Calculated properties

With PBE+D3(BJ), we obtain for S5SeSn3 [P3m1, #156] an average volume per atom of 23.0 A^3/atom.

With DFT-LDA, we obtain for O3PbZr [P4mm, #99] (under biaxial strain of -2.25% in the (001) plane) an average volume per atom of 13.9 A^3/atom. Measurements on unstrained O3PbZr (Pbam) find a volume of 14.25 Å³/atom (300 K, diffraction).

With DFT-LDA, we obtain for AlAs3Ga2 [Imm2, #44] a m_e* of 0.05 m_0.

Calculations on Zn4SnGeSi2N8 [P1] with HSE06@PBE yield a calculated smallest direct gap of 3.291 eV.

With r2SCAN meta-GGA, we obtain for TaCr2CN2 [Amm2] an average volume per atom of 9.1 A^3/atom.

With GGA-PBE, we obtain for As3In4P [I-42m, #121] a K_0 of 51 GPa.

Calculations on GeO6Si2 [C222, #21] (+0.8% [001] uniaxial strain) with HSE06@PBE yield a calculated VBM–CBM gap of 6.33 eV.

Calculations on a nanosheet of Bi2Sb4Se6Te3 (strained +2.4% along both in-plane axes) with PBE+D3(BJ) yield an EA of 5.10 eV.

With GGA-PBEsol, we obtain for BaNiSTe [Pmm2] an electronic density of states near the Fermi level (within about 0.2 eV) of 0.593 states/eV per atom.

Calculations on WSSe [P-6m2] with SCAN (remark: doubtful: it includes the strain energy of another functional's geometry) yield an enthalpy of formation of -0.67 eV per atom.

Calculations on HfSi8TiV2 [Cm, #8] (under biaxial strain of +1% in the (001) plane) with GGA-PBEsol yield an average volume per atom of 14.0 A^3/atom.

With GGA-PBE, we obtain for Mg2O6SiSn [R3, #146] (remark: doubtful) a directionally averaged hole effective mass (harmonic mean) of 2.157 m_0.

Calculations on C3NbTaTi [I4mm, #107] (+1% [110] uniaxial strain) with MACE-MPA-0 (machine-learned potential) yield an average volume per atom of 11.0 A^3/atom.

With GGA-PBEsol, we obtain for SbGa2AlN4 [P-42m] a mass per unit volume of 5.595 g/cm3, an average nearest-neighbor distance of 1.978 angstrom, a cell parameter a of 4.687 angstrom, a unit-cell parameter c of 4.650 angstrom and a mean bond length between the Sb site and its 4 nearest neighbours of 2.210 angstrom.

With HSEsol, we obtain for a sheet of GeSb2Se2Te2 a calculated VBM–CBM gap of 0.76 eV.

Calculations on D022 Al3Nb [I4/mmm, #139] (shear strain of +1.5% between the [110] and [001] directions) with PW91 yield an electronic density of states near the Fermi level (within about 0.2 eV) of 0.131 states/eV per atom.

Calculations on Co3LaSi2 [P6/mmm, #191] with SevenNet-l3i5 (machine-learned potential) yield a lowest zone-center optical phonon frequency (negative if imaginary) of 52.16 cm⁻¹.

Calculations on HgLa3 [P6_3/mmc, #194] with GGA-PBEsol yield an enthalpy of formation of -0.25 eV per atom.

Calculations on rock-salt ILi with r2SCAN meta-GGA yield a K_0 of 21 GPa. When it is measured, the bulk modulus is 19.16 GPa (rock salt, single crystal, 295 K, adiabatic, ultrasonic pulse).

With Stillinger-Weber (force field), we obtain for Cd8SSe4Te3 [P3m1, #156] a lowest zone-center optical phonon frequency (negative if imaginary) of 23.07 cm⁻¹.

With GGA-PBE, we obtain for Mn2SeTe [P-6m2, #187] (remark: doubtful) an electronic density of states near the Fermi level (within about 0.2 eV) of 0.081 states/eV per atom.

With GGA-PBEsol, we obtain for Ca2O6TiZr [Pmm2, #25] an enthalpy of formation of -3.25 eV per atom.

Calculations on B12Ni2V [C2/c, #15] with GGA-PBE yield a magnetic moment of 0.00 μB/atom.

With GGA-PBE, we obtain for GaN6Sc5 [C2/m, #12] (lattice fixed to that of Sc5InN6) a calculated smallest direct gap of 1.166 eV.

With GGA-PBEsol, we obtain for O5Ta2 [Pmmn, #59] (under biaxial strain of -2% in the (100) plane) a cell parameter a of 3.899 angstrom, a lattice parameter b of 12.76 angstrom, a unit-cell parameter c of 3.789 angstrom, a mass per unit volume of 7.788 g/cm3, an average nearest-neighbor distance of 1.922 angstrom and a shortest center-to-vertex distance in the Ta coordination polyhedron of 1.889 angstrom. In the lab, unstrained O5Ta2 (rhombic) shows a density of 8.2 g/cm³.

With Stillinger-Weber (force field), we obtain for CdSe2Te2Zn3 [Pm, #6] an average volume per atom of 26.7 A^3/atom.

With MACE-MPA-0 (machine-learned potential), we obtain for CuAl3 [P4/mmm] (remark: without LO-TO splitting) a top zone-centre optical mode of 269 cm⁻¹.

With GGA-PBE, we obtain for AgGdPt2Zn2 [Imm2, #44] (under biaxial strain of +2.4% in the (001) plane) an electronic density of states near the Fermi level (within about 0.2 eV) of 0.409 states/eV per atom, a near-E_F spin polarization of -13.15 %, a largest local magnetic moment (spin contribution) of 6.801 μ_B, a strain energy of 10.23 meV per atom and a ⟨σ_∥⟩ (tension positive) of 3.863 GPa.

Calculations on Ga2N5Sc2Y [I4mm, #107] with PET-MAD-S 1.6 (machine-learned potential) (remark: without LO-TO splitting) yield a top zone-centre optical mode of 677 cm⁻¹.

Calculations on Co2Zn11 [I-43m] with GGA-PBE (remark: doubtful) yield an electronic density of states near the Fermi level (within about 0.4 eV) of 0.411 states/eV per atom.

Calculations on WHf2SiO8 [Pm] (at 1.5 GPa) with r2SCAN meta-GGA yield an average volume per atom of 10.9 A^3/atom.

With HSE06 hybrid DFT, we obtain for CrLaO6Te [P-31c, #163] (+2.25% [11-20] uniaxial strain) a largest local magnetic moment (spin contribution) of 2.853 μ_B.